Computed values

At the SevenNet-l3i5 (machine-learned potential) level, vanadium (V) (space group No. 223) shows an elastic tensor component C11 of -1533 GPa, an elastic tensor component C12 of 1075 GPa and an elastic tensor component C44 of 51.64 GPa.

At the PBEsol+DMFT level, Ga3Fe13 (space group No. 38) (pressure: 10 GPa) shows a theoretical bandgap energy of 0.00 eV.

According to HSE06, Ru2CoNiAl4 (space group P4mm) has a theoretical bandgap energy of 0.00 eV.

At the PBEsol level, Pb2Ge4SeTe5 (space group C2/m) shows a ρ of 7.188 g/cm^3, an average nearest-neighbor distance of 2.929 angstrom, an a-axis lattice constant of 14.09 angstrom, a b-axis lattice constant of 4.240 angstrom, a cell parameter along the c axis of 12.09 angstrom and a conventional unit-cell parameter β of 114.6 °.

According to LDA, PbCo4U (space group No. 216) has a theoretical bandgap energy of 0.00 eV.

According to SevenNet-l3i5 (machine-learned potential), Fe4Ni2GaPb (space group P-4m2) has a Voigt–Reuss–Hill shear modulus of 31.84 GPa, a Young's modulus E in the Hill approximation of 88.12 GPa, an elastic tensor component C11 of 187.5 GPa, an elastic tensor component C12 of 62.46 GPa, an elastic tensor component C13 of 127.0 GPa and an elastic tensor component C33 of 148.0 GPa.

According to PBEsol, Al2Rh2Co (space group No. 139) has a formation energy of -0.42 eV/atom.

According to PBEsol, Cd3ZnTe2Se2 (space group Pm) (P1 order with 58% unlike pairs) has a m_e* of 0.05 m_0.

According to PET-OMat-S (machine-learned potential), Sc2CrIr9 (space group P4/mmm) has an incompressibility of 245 GPa.

At the OFR2 level, B2 GaCo (under biaxial strain of -1.5% in the (111) plane) shows a D(E) averaged from about 0.2 eV below to about 0.2 eV above E_F of 0.653 states/eV per atom, an average band velocity magnitude at E_F of 2.637 10⁵ m/s, an energy difference ΔE with respect to the unstrained lattice of 7.523 meV per atom and an average in-plane stress (tensile positive) of -6.374 GPa.

At the r2SCAN level, CuMg7O8 (space group No. 123) shows an average volume per atom of 9.3 Å³ per atom.

At the AM05 level, Cr2Y2C3 (space group No. 12) (under biaxial strain of +2% in the (001) plane) shows a D(E) averaged from about 0.2 eV below to about 0.2 eV above E_F of 0.687 states/eV per atom.

According to r2SCAN, CaRhCoP2 (space group I-4m2) (at 8 GPa) has a relative volume change of -5.521 %.

At the LAK level, HgTe (space group F-43m) (-2% biaxial strain in the (110) plane) shows an energy difference ΔE with respect to the unstrained lattice of 5.753 meV per atom and an average in-plane stress (tensile positive) of -1.218 GPa.

According to PBEsol, GaRh4Ge3 (space group No. 146) has a formation energy of -0.59 eV/atom.

According to r2SCAN, Sc2SbPO6 (space group R3m) has a speed of sound (shear waves, polycrystal) of 2.843 km s⁻¹ and a θ_D^el of 389.0 K.

According to r2SCAN, Cu6TiHf3 (space group No. 38) has a magnetization M of 0.19 μ_B/atom.

At the HSE06 level, Mg4Eu3Sr (space group No. 123) shows a formation energy of -0.07 eV/atom.

At the LDA+U level, Eu2ZnH6 (space group P-3m1) shows a magnetization M of 1.55 μ_B/atom.

According to QSGW, scandium niobate (ScNbO4) (space group No. 115) has a theoretical smallest valence-to-conduction band gap at the same k-point of 4.246 eV. Experimentally, ScNbO4 (monoclinic wolframite-type, P2/c) has a band gap of 4.8 eV (powder, UV-vis diffuse reflectance).

According to r2SCAN, NaIF (space group I4/mmm) has a formation energy of -1.80 eV/atom.

At the rev-vdW-DF2 level, Ge2Te3 (space group No. 162) (uniaxial [0001] strain of +1%) shows a D(E) averaged from about 0.2 eV below to about 0.2 eV above E_F of 0.443 states/eV per atom, an energy difference ΔE with respect to the unstrained lattice of 0.224 meV per atom and an axial stress under uniaxial loading (tensile positive) of 0.280 GPa.

According to MACE-MPA-0 (machine-learned potential), SrCa4O5 (space group C2/m) (remark: without LO-TO splitting) has a maximum zone-center phonon frequency (no LO-TO splitting) of 450 cm⁻¹.

According to PET-MAD-S 1.6 (machine-learned potential), BeSe2 (space group No. 58) (pressure: 6 GPa) has an average volume per atom of 16.5 Å³ per atom.